ZrNbCN [P4/mmm]; WC; volume: 11.6 Å³ per atom
CuCrS2 [P-3m1]; PBE; density: 4.920 g/cm³; mean distance to the nearest neighbour: 2.454 Å; lattice constant a: 3.516 Å; lattice constant c: 5.665 Å; mean distance from the Cr site to its 6 nearest neighbours: 2.433 Å
AgZn [Pm-3m], on the lattice of CuZn; LDA; elastic constant C44: 195.0 GPa; Poisson's ratio (Hill average): 0.393
L12 FeCu3 [Pm-3m]; r2SCAN (remark: not the ground state); net magnetic moment: 0.75 μB per atom
AgBSi [P6_3/mmc], at 2.5 GPa; PBEsol; volume: 13.4 Å³ per atom
Mg2Zn3O5 [Cm], +1.5% uniaxial strain along [100]; rigid-ion Morse (force field); volume: 11.9 Å³ per atom
In4PAs3 [Cm]; PBE; formation energy: -0.23 eV per atom
Ti3Al [P63/mmc], -2.25% biaxial strain in the (0001) plane, other dimensions held; PBE; energy relative to the unstrained cell: 17.55 meV/atom; mean in-plane stress, positive in tension: -6.780 GPa
Nb5C6 [P63/mcm], on the lattice of Nb5N6; optB88-vdW; density of states within about 0.4 eV of the Fermi level: 0.386 states/eV per atom
LiNaClBr [R3m], +1.5% biaxial strain in the (0001) plane; PBE+D3; calculated smallest direct gap: 4.591 eV
Mg2ZnO3 [I4/mmm], +0.8% biaxial strain in the (001) plane; GLLB-SC; calculated smallest direct gap: 5.321 eV
CdI2, freestanding sheet, +0.8% biaxial strain in its plane; PET-MAD-S 1.6+D3(BJ) (machine-learned potential); energy relative to the unstrained cell: 0.721 meV/atom; mean in-plane stress, positive in tension: 0.273 N/m
zinc blende ZnS [F-43m], +1% biaxial strain in the (111) plane; Stillinger-Weber (force field); energy relative to the unstrained cell: 1.162 meV/atom; mean in-plane stress, positive in tension: 0.923 GPa
Cs2LiBiBr6 [Fm-3m], -1% uniaxial strain along [111]; PBE+D3 (remark: doubtful); hole mass (harmonic mean over directions): 1.160 m_e
In2AsSb [R3m]; MACE-MPA-0 (machine-learned potential); volume: 32.9 Å³ per atom
PbTiO3 [Pm-3m], at 8 GPa; PBEsol; volume: 11.6 Å³ per atom [experiment: PbTiO3 (P4mm) at ambient pressure: volume 12.62 Å³/atom (298 K, diffraction)]